Computed values

We ran GGA-PBE on cotunnite-type calcium hydride (Pnma) (biaxial ε_∥ = -2.4%, (010) plane) and found that its unit-cell parameter a is 5.760 angstrom, its b-axis lattice constant is 3.622 angstrom, its length of lattice vector c is 6.603 angstrom, its mass per unit volume is 2.030 g cm⁻³, its average distance from each atom to its closest neighbor is 2.259 angstrom and its minimum first-shell distance around Ca is 2.216 angstrom. Experimentally, CaH2 (Pnma) has a = 5.925, b = 3.581, c = 6.776 Å (diffraction, on the paper's own axes). Experimentally, unstrained CaH2 (Pnma) has a density of 1.9 g/cm³ (298 K).
We ran GGA-PBEsol on CrHO2 (Pm) and found that its unit-cell parameter a is 4.730 angstrom, its b-axis lattice constant is 2.979 angstrom, its length of lattice vector c is 5.002 angstrom, its mass per unit volume is 4.255 g cm⁻³, its average distance from each atom to its closest neighbor is 1.390 angstrom and its angle between the a and c axes of the conventional cell is 109.7 degrees. Experimentally, CrHO2 (bracewellite, Pnma) has a density of 4.286 g/cm³ (X-ray density).
We ran GGA-PBE on S2Se3Te3Zn8 (Pm) (biaxial ε_∥ = -3%, (001) plane) and found that its unit-cell parameter a is 6.923 angstrom, its b-axis lattice constant is 4.001 angstrom, its length of lattice vector c is 13.75 angstrom, its mass per unit volume is 5.262 g cm⁻³, its average distance from each atom to its closest neighbor is 2.444 angstrom and its minimum first-shell distance around S is 2.341 angstrom.
We ran r2SCAN meta-GGA on Si8C7Ge (Pm) (+1.2% uniaxial strain along [001]) and found that its unit-cell parameter a is 5.530 angstrom, its b-axis lattice constant is 3.133 angstrom, its length of lattice vector c is 10.76 angstrom, its mass per unit volume is 3.451 g cm⁻³, its average distance from each atom to its closest neighbor is 1.917 angstrom and its minimum first-shell distance around Ge is 2.189 angstrom.
We ran GGA-PBE on BiKO2 (R-3m) (pressurized to 10 GPa) and found that its unit-cell parameter a is 3.512 angstrom, its length of lattice vector c is 18.05 angstrom, its mass per unit volume is 7.236 g cm⁻³, its average distance from each atom to its closest neighbor is 2.467 angstrom, its minimum first-shell distance around O is 2.404 angstrom and its distance from oxygen to the furthest atom in its first coordination sphere is 2.404 angstrom.
When O8Sn7Zn (Cm) is calculated with rev-vdW-DF2, the unit-cell parameter a is 5.222 angstrom, the b-axis lattice constant is 4.487 angstrom, the length of lattice vector c is 23.44 angstrom, the mass per unit volume is 6.223 g cm⁻³, the average distance from each atom to its closest neighbor is 2.138 angstrom and the angle between the a and c axes of the conventional cell is 95.61 degrees.
We ran r2SCAN meta-GGA on GeSnTe2 (P4/mmm) (biaxial ε_∥ = +1%, (001) plane) and found that its unit-cell parameter a is 4.415 angstrom, its length of lattice vector c is 6.179 angstrom, its mass per unit volume is 6.155 g cm⁻³, its average distance from each atom to its closest neighbor is 3.090 angstrom, its minimum first-shell distance around Te is 3.090 angstrom and its distance from tellurium to the furthest atom in its first coordination sphere is 3.122 angstrom.
We ran PBE+D3(BJ) on In2SSe (P-6m2) and found that its unit-cell parameter a is 3.956 angstrom, its length of lattice vector c is 16.48 angstrom, its mass per unit volume is 5.066 g cm⁻³, its average distance from each atom to its closest neighbor is 2.598 angstrom, its minimum first-shell distance around S is 2.553 angstrom and its distance from sulfur to the furthest atom in its first coordination sphere is 2.553 angstrom.
We ran GGA-PBE on CMg8Ni4 (Fd-3m) and found that its unit-cell parameter a is 11.88 angstrom.
When F9PbTlV2 (C2/c) is calculated with PBE+U, the unit-cell parameter a is 7.720 angstrom, the b-axis lattice constant is 13.01 angstrom, the length of lattice vector c is 8.035 angstrom and the angle between the a and c axes of the conventional cell is 94.90 degrees.
We ran GGA-PBEsol on Ga4NPAs2 (C2) and found that its unit-cell parameter a is 7.538 angstrom, its b-axis lattice constant is 10.46 angstrom, its length of lattice vector c is 5.331 angstrom, its mass per unit volume is 5.292 g cm⁻³ and its average distance from each atom to its closest neighbor is 2.152 angstrom.
We ran GGA-PBEsol on Ga3InP4 (R3m) (biaxial ε_∥ = -1.5%, (0001) plane) and found that its unit-cell parameter a is 3.860 angstrom, its length of lattice vector c is 38.84 angstrom, its mass per unit volume is 4.452 g cm⁻³, its average distance from each atom to its closest neighbor is 2.363 angstrom, its minimum first-shell distance around Ga is 2.338 angstrom and its distance from gallium to the furthest atom in its first coordination sphere is 2.361 angstrom.
We ran r2SCAN meta-GGA on MoN2Ru (P3m1) (pressurized to 5 GPa) and found that its unit-cell parameter a is 2.878 angstrom, its length of lattice vector c is 11.15 angstrom, its mass per unit volume is 9.344 g cm⁻³, its average distance from each atom to its closest neighbor is 2.074 angstrom, its minimum first-shell distance around N is 1.944 angstrom and its distance from nitrogen to the furthest atom in its first coordination sphere is 2.283 angstrom.
We ran GGA-PBEsol on GeSi2N4 (P21/m) (-0.8% uniaxial strain along [010]) and found that its unit-cell parameter a is 7.755 angstrom, its b-axis lattice constant is 2.941 angstrom, its length of lattice vector c is 7.786 angstrom, its mass per unit volume is 3.978 g cm⁻³, its average distance from each atom to its closest neighbor is 1.747 angstrom and its minimum first-shell distance around N is 1.732 angstrom.
We ran GGA-PBE on ClCsFRb (P4mm) (uniaxial strain ε = +0.5% along [110]) and found that its unit-cell parameter a is 4.475 angstrom, its length of lattice vector c is 7.137 angstrom, its mass per unit volume is 3.170 g cm⁻³, its average distance from each atom to its closest neighbor is 2.946 angstrom, its minimum first-shell distance around Rb is 2.699 angstrom and its distance from rubidium to the furthest atom in its first coordination sphere is 2.699 angstrom.
When HfZrCN (P4/mmm) is calculated with GGA-PBEsol, the unit-cell parameter a is 3.244 angstrom, the length of lattice vector c is 4.578 angstrom, the mass per unit volume is 10.19 g cm⁻³, the average distance from each atom to its closest neighbor is 2.289 angstrom, the minimum first-shell distance around Hf is 2.289 angstrom and the distance from hafnium to the furthest atom in its first coordination sphere is 2.294 angstrom.
When TiVO4 (Cmmm) (+2% biaxial strain in the (001) plane) is calculated with GGA-PBE, the unit-cell parameter a is 6.648 angstrom, the b-axis lattice constant is 6.709 angstrom, the length of lattice vector c is 2.875 angstrom, the mass per unit volume is 4.217 g cm⁻³, the average distance from each atom to its closest neighbor is 1.935 angstrom and the minimum first-shell distance around O is 1.925 angstrom.
We ran GGA-PBEsol on AlBNP (Pmm2) and found that its unit-cell parameter a is 2.748 angstrom, its b-axis lattice constant is 3.388 angstrom, its length of lattice vector c is 4.771 angstrom, its mass per unit volume is 3.094 g cm⁻³ and its average distance from each atom to its closest neighbor is 1.787 angstrom.
We ran GGA-PBEsol on Al6AsP5 (P3m1) and found that its unit-cell parameter a is 3.891 angstrom, its length of lattice vector c is 19.06 angstrom, its mass per unit volume is 2.603 g cm⁻³, its average distance from each atom to its closest neighbor is 2.373 angstrom, its minimum first-shell distance around P is 2.366 angstrom and its distance from phosphorus to the furthest atom in its first coordination sphere is 2.377 angstrom.
We ran r2SCAN meta-GGA on CGeOSn (P3m1) and found that its unit-cell parameter a is 3.684 angstrom, its length of lattice vector c is 5.245 angstrom, its mass per unit volume is 5.908 g cm⁻³ and its average distance from each atom to its closest neighbor is 2.100 angstrom.
When O8TaV3 (Cmmm) (biaxial ε_∥ = +1.6%, (100) plane) is calculated with GGA-PBEsol, the unit-cell parameter a is 6.451 angstrom, the b-axis lattice constant is 6.626 angstrom, the length of lattice vector c is 5.892 angstrom, the mass per unit volume is 6.089 g cm⁻³, the average distance from each atom to its closest neighbor is 1.949 angstrom and the minimum first-shell distance around Ta is 1.996 angstrom.
When nickel monosilicide (Pmmn) (uniaxial strain ε = -3% along [001]) is calculated with r2SCAN meta-GGA, the unit-cell parameter a is 3.047 angstrom, the b-axis lattice constant is 3.255 angstrom, the length of lattice vector c is 4.524 angstrom, the mass per unit volume is 6.425 g cm⁻³, the average distance from each atom to its closest neighbor is 2.256 angstrom and the minimum first-shell distance around Si is 2.256 angstrom. In experiments on NiSi (Pmmn), a = 3.021 Å (synchrotron powder XRD, on the paper's own axes). In experiments on unstrained NiSi (B31 (MnP type), Pnma), the density is 5.86 g/cm³.
When C6GeSi5 (P3m1) (pressurized to 4 GPa) is calculated with GGA-PBE, the unit-cell parameter a is 3.102 angstrom, the length of lattice vector c is 15.23 angstrom, the mass per unit volume is 3.732 g cm⁻³, the average distance from each atom to its closest neighbor is 1.891 angstrom, the minimum first-shell distance around Ge is 1.926 angstrom and the distance from germanium to the furthest atom in its first coordination sphere is 1.989 angstrom.
When AlAs3GaIn (Imm2) (uniaxial strain ε = -1% along [010]) is calculated with GGA-PBE, the unit-cell parameter a is 4.161 angstrom, the b-axis lattice constant is 4.124 angstrom, the length of lattice vector c is 17.76 angstrom, the mass per unit volume is 4.753 g cm⁻³, the average distance from each atom to its closest neighbor is 2.521 angstrom and the minimum first-shell distance around In is 2.632 angstrom.